First-principles data

tetragonal CuNiSn [I4/mmm] by PBEsol -> lowest zone-center optical phonon frequency (negative if imaginary) 106.8 cm⁻¹
α-MoTe₂, -1% [112̄0] uniaxial strain by r2SCAN+rVV10 -> atomic volume 25.6 A^3/atom; vs experiment: unstrained MoTe2 (P63/mmc): volume = 24.96 Å³/atom (diffraction)
orthorhombic TiTaGe₂ [Pmm2] by PBE -> mass density 9.328 g cm⁻³, average distance from each atom to its closest neighbor 2.737 angstrom, lattice parameter a 3.007 angstrom, lattice constant b 4.253 angstrom, c 5.206 angstrom, average distance from the Ge site to its 12 nearest neighbors 2.876 angstrom
trigonal Ta₂Mo [P3̄m1] by EAM (force field) (remark: without LO-TO splitting) -> maximum zone-center phonon frequency (no LO-TO splitting) 194 cm⁻¹
rhombohedral InTe [R3m], same cell size and shape as InSe by PBE+D3 -> lowest zone-center optical phonon frequency (negative if imaginary) 34.50 cm⁻¹
TiYSc2O6 [R32] by BLYP -> calculated VBM–CBM gap 0.00 eV
trigonal Sc₃InAl₂N₆ [P3m1], at 2 gigapascals by PBEsol -> volume strain εV -0.895 %
hexagonal WMoTe₄ [P6̄m2] by optB88-vdW -> compression modulus 37 GPa
orthorhombic PtSi [Pnma], +2% [100] uniaxial strain by PBE -> density of states N(E) averaged over approximately EF ± 0.2 eV 0.256 states/eV per atom, strain energy 3.209 meV atom⁻¹, uniaxial stress σ (positive in tension) 3.364 GPa
SbCoO3 [Pnma] by PBE+U -> ΔHf -1.46 eV/atom
GeSiO₃, two-dimensional (2D) nanosheet, same cell size and shape as GeTiO₃ by PBEsol -> calculated smallest direct gap 3.646 eV
BaSnF4 [P21] by PBEsol -> atomic volume 17.5 A^3/atom
orthorhombic TiWGe₂Si₂ [Amm2] by r2SCAN -> density of states N(E) averaged over approximately EF ± 0.2 eV 0.356 states/eV per atom
orthorhombic MgW [Cmmm], ε_biax = -0.75% in the (001) plane by PBE -> atomic volume 17.0 A^3/atom; vs experiment: unstrained MgW (P2/c): volume = 32.58 Å³/atom (diffraction)
orthorhombic TiMo₂Si₆ [C222], strained +4.5% in shear between [010] and [001] by PET-MAD-S 1.6 (machine-learned potential) -> strain energy 11.50 meV atom⁻¹, stress in shear 6.195 GPa
hcp Ge by PBEsol -> mass density 6.596 g cm⁻³, average distance from each atom to its closest neighbor 2.909 angstrom, lattice parameter a 2.909 angstrom, c 4.991 angstrom, shortest Ge–X distance (X any atom) 2.909 angstrom; vs experiment: Ge (cubic, Fd-3m): density = 5.323 g/cm³ (298 K)